Calculated properties

## ordered CuGa0.5Al0.5O2 in P-3m1, trigonal
a model fitted to full electron-phonon transport (PBEsol, on bands fitted to HSE06's) results
optimized power factor S²σ for electron doping (directional mean, model calibrated on full matrix elements): 9.0 μW/(cm K²)

## ScCu2Al(221) in Fm-3m, cubic
DFT-r2SCAN results
electron work function: 3.53 eV

## MgPd3Sn in Cmcm
r²SCAN, from the Fermi surface results
direction-averaged plasma frequency: 6.10 eV

## Ca4SiP4 in P-43n, cubic
DFT-HSE06 results
calculated min. direct gap: 1.91 eV

## Bi2OSe2(100) in C2/m, monoclinic
r²SCAN+rVV10 results
γ_surf: 0.25 J/m^2

## TbCd3 in P6_3/mmc, hexagonal
DFT-r2SCAN results
remark: 4f moments left out
total magnetic moment per atom: 0.00 μB/atom

## Fe5Ir3 in P4/mmm, tetragonal
phonons alone in PBEsol, with the spins held in order, at 300 K results
phonon-limited electrical resistivity at room temperature: 25.49 μΩ-cm
electron MFP for e-ph scattering ℓe-ph(300 K): 4.1 nm

## orthorhombic zinc silicon nitride, temperature: 300, mass of: Si, mass: 72.6
Boltzmann equation in r²SCAN, with Si's mass set to 72.6 results
relative coherence contribution to the lattice thermal conductivity at room temperature (BTE, r2SCAN, one element's mass changed): 0.00 %
4-phonon to total scattering rate ratio τ_4ph⁻¹/τ_tot⁻¹ for heat-carrying modes with one element's mass rescaled (phonon BTE, r2SCAN, 300 K): 3.0 %
phonon mean free path at 50% cumulative lattice thermal conductivity at room temperature (BTE, r2SCAN, one element's mass changed): 488.6 nm
κph,a (300 K, r2SCAN BTE, modified mass for one atomic species): 54.28 W/m-K
phonon thermal conductivity along the b axis at room temperature from r²SCAN Boltzmann transport calculations with the mass of one atomic species modified: 58.36 W/m-K
c-axis lattice thermal conductivity at room temperature from the Boltzmann transport equation in r2SCAN with the atomic mass of one element altered: 64.06 W/m-K

## V2C in P-3m1
DFT-r2SCAN results
r2SCAN electron-phonon resistivity at room temperature in the lowest-resistivity direction: 21.37 μΩ-cm

## calcite LuBO3 in R-3c
DFT-r2SCAN results
volume: 11.3 A^3/atom
experiment: volume = 11.31 Å³/atom (diffraction)

## ordered GeTe0.5Se0.5 in Pm, monoclinic
HSEsol results
calculated min. direct gap: 0.57 eV
calculated fundamental gap including spin–orbit effects: 0.40 eV
ρ: 5.75 g/cm^3
energy relative to competing phases: 57 meV atom⁻¹

## TiMo7 in Im-3m, cubic
DFT-r2SCAN results
electrical resistivity due to phonon scattering at room temperature in the direction of highest conductivity (r²SCAN plus any spin-orbit coupling correction): 5.62 μΩ-cm

## Sc5NiPb3 in P6_3/mcm, hexagonal
DFT-r2SCAN results
ρ: 7.47 g/cm^3
energy relative to competing phases: 9 meV atom⁻¹
atomization energy per atom: 4.26 eV per atom
total density of states (TDOS) at EF: 0.70 per eV per atom

## cobalt mononitride (CoN) in F-43m, cubic, (110) surface, without spin polarization
DFT-PBEsol results
electron work function: 5.17 eV

## NaInS2 in R-3m, rhombohedral
r²SCAN+rVV10 results
ΔHf: -1.13 eV per atom

## BaSrMgWO6 in F-43m
r²SCAN+rVV10 results
total magnetic moment per atom: 0.00 μB/atom

## orthorhombic CaZrO3 in Pnma
strained cells' stresses (r²SCAN) results
AMSET input longitudinal modulus: 288 GPa

## Sc5Ge4 in Cmce
DFT-r2SCAN results
total magnetic moment per atom: 0.00 μB/atom

## CaCu5-type YCu5 in P6/mmm
DFT-r2SCAN results
ΔHf: -0.20 eV per atom

## ordered Y2Se0.5S2.5 in C2/m, monoclinic
Boltzmann equation in r²SCAN results
wave-like tunneling fraction of the lattice thermal conductivity at room temperature from the Boltzmann transport equation with r2SCAN: 3.44 %
κph anisotropy (most conductive over least conductive direction) at room temperature in r2SCAN: 4.45
κ_lat along the lowest-conductivity axis (T = 300 K, r²SCAN): 1.49 W/m-K
r2SCAN average phonon linewidth-to-frequency ratio at room temperature: 1.3 %
r2SCAN BTE lattice thermal conductivity at room temperature, averaged over x, y and z: 3.87 W/m-K

## CuGaSeS in Cc, temperature: 300
Boltzmann equation in r²SCAN results
r2SCAN direction-averaged lattice thermal conductivity κL at room temperature: 7.43 W/m-K
worst-direction phonon thermal conductivity kph at room temperature (Boltzmann transport, r2SCAN): 6.49 W/m-K
κL anisotropy (max/min) at room temperature from the r²SCAN phonon BTE: 1.27
⟨Γ/ω⟩ (phonon BTE, r2SCAN, 300 K): 2.11 %
wave-like tunneling fraction of the lattice thermal conductivity at room temperature from the Boltzmann transport equation with r2SCAN: 1.74 %

## Sc4Bi2O in I4/mmm, tetragonal
DFT-r2SCAN results
shear modulus of elasticity: 40 GPa
modulus of elasticity: 102 GPa

## pyrochlore La2Ti2O7 in Fd-3m, (331) surface
DFT-r2SCAN results
γ_surf: 1.00 J/m^2

## CuZn2GaS4 in I-4, tetragonal
DFT-r2SCAN results
ρ: 4.27 g/cm^3
energy relative to competing phases: 5 meV atom⁻¹
atomization energy per atom: 3.51 eV per atom